TiGe [P4/mmm] was studied in SG4, where its volume equals 15.3 Å³ per atom.
Experiment gives unstrained Y2Mo2O7 (Fd-3m) a volume of 12.17 Å³/atom (diffraction). Y2Mo2O7 [Fd-3m] (uniaxial strain ∥ [001]: -0.8%) was studied in SevenNet-l3i5 (machine-learned potential), where its volume equals 12.8 Å³ per atom.
ZnSnSb2 [I-42d] (uniaxial strain ∥ [100]: +3%) was studied in PET-OMat-S (machine-learned potential), where its volume equals 33.1 Å³ per atom.
When MoNi3 (Pmmn) is measured, the volume is 11.90 Å³/atom (diffraction). MoNi3 [Pmmn] was studied in DFT (PBEsol), where its volume equals 11.4 Å³ per atom.
Mn6BGe2 [P-62m] (uniaxial strain ∥ [11-20]: +1.5%) was studied in r2SCAN meta-GGA, where its volume equals 12.9 Å³ per atom.
Sr2OsRhO6 [R-3] was studied in r2SCAN meta-GGA, where its volume equals 12.4 Å³ per atom.
MoSi3C4 [Fmm2] (Amm2 order) was studied in MACE-MPA-0 (machine-learned potential), where its volume equals 11.3 Å³ per atom.
Within PET-MAD-S 1.6+D3(BJ) (machine-learned potential), CSe2 [P42/mnm] (at a pressure of 2 GPa, P41212 starting geometry) is found to have a volume of 24.9 Å³ per atom.
Within DFT (PBEsol), ordered In0.75Ga0.25As0.5Sb0.5 [Fmm2] is found to have a volume of 29.7 Å³ per atom.
Within MACE-MPA-0 (machine-learned potential), PbTi2SnO6 [Fm-3m] (P = 8 GPa) is found to have a volume of 11.9 Å³ per atom.
CaAuO2 [Cmmm] was studied in GAM, where its volume equals 14.7 Å³ per atom.
LuHBrI [P-3m1] (P-3m1 order with 10% unlike pairs) was studied in HSE06+D3, where its volume equals 24.0 Å³ per atom.
Within PET-OMat-S (machine-learned potential), Ta2Ir5Co [Amm2] (-1% isotropic strain within the (001) plane) is found to have a volume of 14.5 Å³ per atom.
Within mBEEF, LaBiS [P4/nmm] is found to have a volume of 27.9 Å³ per atom.
W2Co3Cu [R-3m] was studied in DFT (PBEsol), where its volume equals 11.8 Å³ per atom.
Within Stillinger-Weber (force field), ordered Hg0.2Zn0.8S0.4Te0.6 [R3m] (+1% isotropic strain within the (0001) plane) is found to have a volume of 26.0 Å³ per atom.
Within DFT (PBEsol), ordered K2Na0.25Li0.75As [Imm2] is found to have a volume of 29.6 Å³ per atom.
Within HSE06 hybrid DFT, Ba2CuO2F [R-3m] is found to have a volume of 21.8 Å³ per atom.
Within r2SCAN meta-GGA, Ba3Mo2O9 [R-3m] is found to have a volume of 14.1 Å³ per atom.
Within r2SCAN meta-GGA, Hf4C3O [R-3m] is found to have a volume of 12.4 Å³ per atom.
Within r2SCAN meta-GGA, SrSnSb2O8 [C2/m] is found to have a volume of 15.2 Å³ per atom.
Within DFT (PBEsol), Sc4AsS4 [C2/m] (+4.5% uniaxial strain along [100]) is found to have a volume of 20.1 Å³ per atom.
Within r²SCAN+D3(BJ), C12H10Cl2ZnN2O4 [P-1] is found to have a volume of 10.3 Å³ per atom.
ordered HgS0.25Te0.75 [P-43m] (+1.5% isotropic strain within the (001) plane) was studied in DFT (PBEsol), where its volume equals 32.4 Å³ per atom.